First-principles data

Compound  Space group  Case  expt.  Method  Result
GeAs4  R-3m  -  -  r2SCAN+rVV10  calculated density 6.37 g/cc; decomposition energy (negative if stable) 175 meV atom⁻¹; cohesive energy per atom 3.12 eV atom⁻¹; density of states at the Fermi energy 0.42 per eV per atom
Cu2 Te3 Ti1  Pmmn  temperature: 600, bands: hse06, carriers: holes, doping: 19  -  strained cells' stresses (r2SCAN+rVV10)  longitudinal elastic modulus (AMSET input) 44 GPa
Sb2Te3  P-3m1  temperature: 600, bands: hse06, carriers: electrons, doping: 19  -  r2SCAN's bands fitted to HSE06's (with spin-orbit coupling)  E_g used (HSE06+SOC) 0.16 eV
Al2 Cr1 Mn5 Si10  P2  -  -  DFT-r2SCAN  incompressibility 179 GPa
zinc-blende BeSe  F-43m  temperature: 300, mass of: Be, mass: 1.0  -  Boltzmann equation in r2SCAN+rVV10, with Be's mass set to 1  average lattice thermal conductivity at 300 K (BTE, r2SCAN) with the atomic mass of one element changed 135.69 W m-1 K-1; r2SCAN Boltzmann-transport lattice thermal conductivity κ_l along the best-conducting direction at 300 K after mass substitution on one element 135.69 W m-1 K-1; κ_lat along the lowest-conductivity axis (T = 300 K, BTE, r²SCAN, mass of one atomic species changed) 135.69 W m-1 K-1; κ_L,max/κ_L,min at 300 K (r²SCAN, BTE, mass of one element modified) 1.00; κ_lat (avg., isotopically pure, 300 K, r2SCAN-BTE, mass of one element modified) 806.37 W m-1 K-1; mean relative phonon linewidth at 300 K (BTE, r2SCAN, one element's mass changed) 0.07 %
Ag6 Ge1 O9 Si2  P2_12_12_1  -  -  DFT-r2SCAN  volume per atom 14 Å^3/atom
Be4 Te5 Zn1  I-4m2  -  -  DFT-HSE06  volume per atom 24 Å^3/atom
K1 Li4 Na3 O8  P-3m1  (10-13)-oriented surface  -  DFT-r2SCAN  surface energy σ 0.7 J m⁻²
O2 Po1  P6_3/mmc  -  -  r2SCAN with spin-orbit coupling  signed inversion gap at the r2SCAN level (positive if normal, negative if inverted) -0.29 eV
As2 Mg1 Se2 Te2  R-3m  -  -  strained cells' stresses (r2SCAN+rVV10)  longitudinal elastic modulus (AMSET input) 72 GPa
Mo1 S4 W1  P-6m2  -  -  vdW-DF-cx  magnetization M 0.0 μB/atom
w-BN  P6_3mc  -  BN (F-43m): volume = 5.91 Å³/atom (diffraction)  HSEsol  volume per atom 6 Å^3/atom